Calculated properties

I2K2Na2O [I4/mmm], 4 GPa
functional: r²SCAN+D3(BJ)
calculated smallest direct gap: 2.181 eV

Mg2O3Zn [P-3m1], +0.8% strain applied along the [0001] axis
functional: DFT-PBEsol
calculated smallest direct gap: 3.087 eV

OSn, two-dimensional crystal, ε_biax = +1.6% in plane
functional: MACE-MPA-0 (machine-learned potential)
lowest optical phonon at the zone centre (negative if imaginary): 77.64 cm⁻¹

MoSe8Sn2W [Imm2], -2.4% strain applied along the [001] axis
functional: DFT-PBEsol
density of states within about 0.4 eV of the Fermi level: 0.274 states/eV per atom

Al8C3N4 [R-3m], at 5 GPa
functional: MACE-MPA-0 (machine-learned potential)
volume: 11.1 Å³/atom
measured: Al8C3N4 (R-3m) at ambient pressure: volume 10.93 Å³/atom (diffraction)

Cd5HgTe6 [C2/m]
functional: DFT-PBE
lowest optical phonon at the zone centre (negative if imaginary): -81.14 cm⁻¹

GeMnO6Sr2 [P-3m1], 3 GPa
functional: DFT-PBEsol
remark: not the ground state
net moment: 0.30 μB/atom

Hf2Ta3V2C7 [R3m], -1.2% biaxial strain in the (0001) plane
functional: DFT-PBEsol
lattice constant a: 3.091 Å
lattice constant c: 53.34 Å
density: 12.25 g/cm³
mean distance to the nearest neighbour: 2.170 Å
shortest distance from Hf to its first shell of neighbours: 2.235 Å
longest distance from Hf to its first shell of neighbours: 2.272 Å

CdHgSeTe [R3m], (0001)-plane biaxial strain: +1%
functional: HSE06+D3(BJ)
calculated smallest direct gap: 0.302 eV

RbCoPBr [Cc]
functional: DFT-PBE
remark: doubtful: it includes the strain energy of another functional's geometry
energy of formation: -0.52 eV/atom

Ta2O5 [Pmm2], +2.25% shear strain between [001] and [100]
functional: DFT-r2SCAN
mean electron mass: 0.59 m_e

cubic HfO2, 9 GPa
functional: MS2
mean electron mass: 0.82 m_e

Ag3Co3Sb2 [P4mm]
functional: MACE-MPA-0 (machine-learned potential)
volume: 16.5 Å³/atom

GeS4Sb2 [I-4m2], 0.5 GPa
functional: SevenNet-l3i5 (machine-learned potential)
volume: 23.6 Å³/atom

GeN8Si3Sn2 [Pm], (001)-plane biaxial strain: +0.5%
functional: HSE06@PBE
calculated band gap: 3.36 eV

LaO6Pb2Ta [C2/m], (001)-plane biaxial strain: +2.4%
functional: MACE-MPA-0 (machine-learned potential)
energy relative to the unstrained cell: 6.868 meV/atom
mean in-plane stress, positive in tension: 2.796 GPa

Al2AsSb [P3m1], +1.5% strain applied along the [1-100] axis
functional: DFT-r2SCAN
calculated smallest direct gap: 0.563 eV

As4S3Te3 [C2/m]
functional: DFT-r2SCAN
remark: doubtful: it includes the strain energy of another functional's geometry
energy of formation: 0.03 eV/atom

Se4TaTl3 [I-43m], cell parameters taken from Tl3VSe4
functional: r²SCANh
calculated smallest direct gap: 2.593 eV

S [P3121]
functional: RPBE
remark: doubtful: it relaxed to a cell whose proportions differ from the given one's by over 8%
calculated smallest direct gap: 2.405 eV

LuO3V [Pm-3m]
functional: DFT-PBEsol
energy of formation: -2.65 eV/atom

GeSc2Se2Te2 [I-4m2], (001)-plane biaxial strain: -0.8%
functional: DFT-PBEsol
volume: 25.1 Å³/atom

C6Sn [P6/mmm]
functional: optB88-vdW
calculated band gap: 0.00 eV

HfPPtSi [P4/nmm]
functional: PET-OMAD-S (machine-learned potential)
volume: 15.6 Å³/atom